DFT results

* Sc2Zr2FeRuCo2 in I4mm, +2.4% biaxial strain in the (001) plane: PET-OMat-S (machine-learned potential) cell volume per atom 17 A^3/atom
* ZrTaAg in P4/nmm: PET-OMAD-S (machine-learned potential) cell volume per atom 19 A^3/atom
* tetragonal NiSi₂ in P4/mmm: GGA-PBEsol cell volume per atom 13 A^3/atom; vs lab value: NiSi2 (Fm-3m): volume = 13.17 Å³/atom (diffraction)
* monoclinic InSb₂GaAlAs₅ in Cm: GGA-PBEsol cell volume per atom 27 A^3/atom
* Mn2B2Si in Cmmm, -1.6% biaxial strain in the (001) plane: PET-OMat-S (machine-learned potential) (remark: doubtful: it relaxed to a cell whose proportions differ from the given one's by over 8%) cell volume per atom 9 A^3/atom
* monoclinic Ge₃Si₆C in Cm, under uniaxial strain of -3% in the [001] direction: GGA-PBEsol cell volume per atom 18 A^3/atom
* hexagonal SnIn in P6̄m2: PBEsol+D3(BJ) cell volume per atom 25 A^3/atom
* rhombohedral Mg₅SSeTe₃ in R3m, under uniaxial strain of -0.8% in the [0001] direction: GGA-PBEsol cell volume per atom 29 A^3/atom
* cubic PdYP in F4̄3m: PET-MAD-S 1.6+D3(BJ) (machine-learned potential) cell volume per atom 20 A^3/atom
* L12 Cu₃Al in Pm3̄m, external pressure of 3 GPa: PET-OMAD-S (machine-learned potential) cell volume per atom 12 A^3/atom
* tetragonal MoSbBi in I4/mmm: rVV10 cell volume per atom 26 A^3/atom
* monoclinic PNO in Cc: vdW-DF-C09 cell volume per atom 12 A^3/atom